Simulation summary

Q: What does rigid-ion Morse (force field) give for orthorhombic Ti2SnO6 in Ima2?
A: The shear modulus (Hill average) is 8.37 GPa, the Young's modulus (Hill average) is 22.50 GPa, the Poisson's ratio (Hill average) is 0.344, the longitudinal speed of sound in a polycrystal is 3.277 km/s, the transverse speed of sound in a polycrystal is 1.598 km/s and the elastic Debye temperature is 206.0 K.

Q: What does r2SCAN+rVV10 give for Y6Co4NiPd in I4/mmm (+2.4% uniaxial strain along [100])?
A: The net moment is 0.19 μB per atom.

Q: What does r²SCAN give for Hf2TiPt9 in P-3m1 (-1.5% biaxial strain in the (0001) plane)?
A: The density of states within about 0.4 eV of the Fermi level is 0.412 states/eV per atom, the energy relative to the unstrained cell is 11.47 meV/atom and the mean in-plane stress, positive in tension is -8.054 GPa.

Q: What does HISS give for tetragonal HfRuIrSi2 in I-4m2 (remark: without LO-TO splitting)?
A: The top optical phonon is 571 cm⁻¹.

Task: estimate the r²SCAN result for cubic TiCrNiAl in F-43m (+1.2% uniaxial strain along [001]).
Answer: lowest optical phonon at the zone centre (negative if imaginary) 140.1 cm⁻¹

Q: What does AM05 give for trigonal SrGaSb in P3m1?
A: The volume is 28.7 Å³ per atom.

Task: estimate the HSE06 result for TaSi2C3 in P3m1.
Answer: energy of formation -0.03 eV per atom

Q: What does PET-OMAD-S (machine-learned potential) give for tetragonal AuCuIn2Te4 in I-4?
A: The bulk modulus is 48 GPa.

Q: What does AM05 give for tetragonal Mg3Zn3Y4Mn2 in I4/mmm?
A: The net moment is 0.56 μB per atom.

Q: What does DD-RSH-CAM give for orthorhombic In3AlP3As in Amm2 (-2.4% biaxial strain in the (010) plane)?
A: The calculated band gap is 1.75 eV.

Q: What does GGA-PBEsol give for CaCu2In in P4/mmm?
A: The volume is 18.5 Å³ per atom.

Q: What does r2SCAN+rVV10 give for tetragonal LaRhAsO in P4/nmm?
A: The density of states within about 0.2 eV of the Fermi level is 0.524 states/eV per atom.

Q: What does v2-sregTM give for Mg6InSn in P-6m2?
A: The density of states within about 0.2 eV of the Fermi level is 0.375 states/eV per atom.

Q: What does r²SCAN give for cubic CaMgScIn in F-43m?
A: The energy of formation is -0.32 eV per atom.

Q: What does GGA-PBEsol give for trigonal Hg2STe in P3m1?
A: The volume is 29.8 Å³ per atom.

Task: estimate the GGA-PBEsol result for rhombohedral InGa3AsP3 in R3m.
Answer: volume 22.0 Å³ per atom

Q: What does GGA-PBEsol give for Na2LaBiTe4 in P2/m?
A: The mean electron mass is 0.23 electron masses.

Task: estimate the PBEsol+U result for monoclinic ZnY4Se7 in Cm.
Answer: mean electron mass 0.54 electron masses

Q: What does HSE06 give for gamma-TiAl in P4/mmm (-2% uniaxial strain along [001])?
A: The lowest optical phonon at the zone centre (negative if imaginary) is 286.6 cm⁻¹.

Task: estimate the MACE-MPA-0 (machine-learned potential) result for HfZr2Ru3 in P4/mmm.
Answer: bulk modulus 193 GPa

Q: What does GGA-PBEsol give for tetragonal YZrC2 in P4/mmm?
A: The elastic constant C13 is 89.64 GPa, the elastic constant C33 is 363.4 GPa, the elastic constant C44 is 105.2 GPa, the Drude plasma energy (mean over directions) is 5.747 eV, the Drude plasma energy (in the basal plane) is 5.802 eV and the Drude plasma energy (along c) is 5.637 eV.

Task: estimate the SG4 result for tetragonal MgBeSe2 in I-42d.
Answer: volume 20.9 Å³ per atom

Task: estimate the LDA+U result for rhombohedral ZnCrF6 in R-3.
Answer: largest spin moment on one atom 1.942 μB

Q: What does r²SCAN give for Ba2SrS3 in P-3m1?
A: The energy of formation is -2.43 eV per atom.

Q: What does HSE06@PBE give for tetragonal B3N2P in I-4m2?
A: The calculated band gap is 2.18 eV.

Q: What does LDA give for orthorhombic BaO2 in Immm?
A: The calculated band gap is 1.84 eV.

Q: What does MACE-MPA-0 (machine-learned potential) give for trigonal Al6N2P3As in P3m1?
A: The energy of formation is -0.63 eV per atom.

Experimentally, InSb (F-43m) has a volume of 33.98 Å³/atom (diffraction).
Q: What does SCAN+rVV10 give for tetragonal InSb in P4_2/mnm?
A: The volume is 36.4 Å³ per atom.

Q: What does PET-OMAD-S (machine-learned potential) give for tetragonal Y2LiSb4 in P-4m2?
A: The shear modulus (Hill average) is 30.08 GPa, the Young's modulus (Hill average) is 76.65 GPa, the elastic constant C11 is 110.1 GPa, the elastic constant C12 is 46.44 GPa, the elastic constant C13 is 40.00 GPa and the elastic constant C33 is 61.57 GPa.

Task: estimate the GGA-PBEsol result for monoclinic Fe2O5 in C2/m (remark: not the ground state).
Answer: longitudinal speed of sound in a polycrystal 5.996 km/s, transverse speed of sound in a polycrystal 3.566 km/s and elastic Debye temperature 541.3 K

Task: estimate the GGA-PBEsol result for tetragonal KSrTi2O6 in P4/mmm (remark: without LO-TO splitting).
Answer: top optical phonon 730 cm⁻¹

Q: What does r²SCAN give for cubic Li6SbO5I in F-43m (on the lattice of Li6PO5I)?
A: The static permittivity is 8.2.